Simulation summary

Q: What does LDA give for BeAl<sub>2</sub>Te<sub>4</sub> (I-4, #82)?
A: The ΔH<sub>f</sub> is -0.4 eV per atom.

Q: What does r²SCAN give for LaZnGe3 (I-4m2)?
A: The ΔH<sub>f</sub> is -0.3 eV per atom.

Task: estimate the optB86b-vdW result for WFe<sub>2</sub> (Fd-3m, #227).
Answer: ΔH<sub>f</sub> 0.0 eV per atom

Q: What does PBEsol give for MgZn3S3Te (Amm2)?
A: The ΔH<sub>f</sub> is -0.8 eV per atom.

Q: What does PBEsol give for CsLiZnS<sub>2</sub> (I-4m2, #119)?
A: The ΔH<sub>f</sub> is -1.2 eV per atom.

Task: estimate the PBEsol result for Ca2FeO3 (Immm).
Answer: ΔH<sub>f</sub> -2.4 eV per atom

Q: What does LDA give for CsNaMg2SbAs (Imm2)?
A: The ΔH<sub>f</sub> is -0.7 eV per atom.

Task: estimate the TPSS result for TiCu (Cmmm, #65).
Answer: ΔH<sub>f</sub> 0.0 eV per atom
Measurements on TiCu (P4/nmm) find a formation enthalpy of -19.2 kJ/mol (powder, high-temperature calorimetry).

Task: estimate the SevenNet-0 (machine-learned potential) result for Ca3As2P (P-62m).
Answer: ΔH<sub>f</sub> -1.1 eV per atom

Task: estimate the SevenNet-l3i5 (machine-learned potential) result for CsNa<sub>2</sub>ScP<sub>2</sub>O<sub>8</sub> (P-3m1, #164).
Answer: ΔH<sub>f</sub> -2.5 eV per atom

Q: What does HSE06+D3(BJ) give for AlZn3GaSe6 (R3m)?
A: The ΔH<sub>f</sub> is -0.8 eV per atom.

Task: estimate the rev-vdW-DF2 result for In<sub>2</sub>MnHgF<sub>6</sub> (Fm-3m, #225) (remark: doubtful: it includes the strain energy of another functional's geometry).
Answer: ΔH<sub>f</sub> -1.9 eV per atom

Task: estimate the MACE-MPA-0+D3(BJ) (machine-learned potential) result for silver gallium selenide (AgGaSe<sub>2</sub>) (P4<sub>2</sub>/m, #84).
Answer: ΔH<sub>f</sub> -0.3 eV per atom
Experiment gives AgGaSe2 (I-42d) a formation enthalpy of -239.4 kJ/mol (298 K, EMF).

Task: estimate the MS1 result for HfTeSe (C2/m, #12) (remark: doubtful: it includes the strain energy of another functional's geometry).
Answer: ΔH<sub>f</sub> -1.1 eV per atom

Q: What does PBEsol give for In<sub>2</sub>GaAs<sub>2</sub>Sb (P-3m1, #164)?
A: The ΔH<sub>f</sub> is 0.0 eV per atom.

Q: What does TM give for MgLaCu<sub>2</sub>Ge<sub>2</sub> (P-3m1, #164) (remark: doubtful: it includes the strain energy of another functional's geometry)?
A: The ΔH<sub>f</sub> is -0.5 eV per atom.

Task: estimate the OFR2 result for Se4O9 (R-3) (remark: doubtful: it includes the strain energy of another functional's geometry).
Answer: ΔH<sub>f</sub> -0.5 eV per atom

Q: What does PBEsol give for NaBaSb (P4/nmm, #129)?
A: The ΔH<sub>f</sub> is -0.8 eV per atom.

Task: estimate the LDA result for LaPtGe<sub>3</sub> (I4mm, #107).
Answer: ΔH<sub>f</sub> -0.8 eV per atom

Q: What does optPBE-vdW give for TaNTe (R-3m, #166)?
A: The ΔH<sub>f</sub> is -0.8 eV per atom.

Task: estimate the r²SCAN result for BaAs2N (C2/m).
Answer: ΔH<sub>f</sub> -0.3 eV per atom

Q: What does PBEsol give for Hf3NbN3 (R3m)?
A: The ΔH<sub>f</sub> is -1.4 eV per atom.

Task: estimate the PBEsol result for LaSeO<sub>3</sub>Cl (P2<sub>1</sub>/m, #11).
Answer: ΔH<sub>f</sub> -2.1 eV per atom

Task: estimate the MACE-MPA-0 (machine-learned potential) result for Na<sub>3</sub>AlGa<sub>2</sub>O<sub>6</sub> (C2/m, #12).
Answer: ΔH<sub>f</sub> -2.2 eV per atom

Task: estimate the PET-OMat-S (machine-learned potential) result for YIn<sub>2</sub>S<sub>3</sub> (P-3m1, #164).
Answer: ΔH<sub>f</sub> -1.0 eV per atom

Task: estimate the SOGGA result for Mg3Sn2Se5 (R-3m).
Answer: ΔH<sub>f</sub> -0.9 eV per atom

Q: What does HSE06 give for In<sub>3</sub>Al<sub>3</sub>Sb<sub>2</sub>As<sub>4</sub> (P3m1, #156)?
A: The ΔH<sub>f</sub> is -0.4 eV per atom.

Task: estimate the HSE06 result for HfCuGa (P-6m2, #187).
Answer: ΔH<sub>f</sub> -0.4 eV per atom

Q: What does PET-OMAD-S (machine-learned potential) give for MgPt6Zn (Fm-3m)?
A: The ΔH<sub>f</sub> is -0.4 eV per atom.

Q: What does vdW-DF3-opt2 give for CaTiGa (P4/nmm)?
A: The ΔH<sub>f</sub> is -0.3 eV per atom.

Q: What does PET-MAD-S 1.6 (machine-learned potential) give for ordered LaIn<sub>0.5</sub>Ga<sub>0.5</sub> (P4/mmm, #123)?
A: The ΔH<sub>f</sub> is -0.6 eV per atom.

Task: estimate the SevenNet-0 (machine-learned potential) result for Nb<sub>2</sub>VSi<sub>2</sub> (P4/mbm, #127).
Answer: ΔH<sub>f</sub> -0.6 eV per atom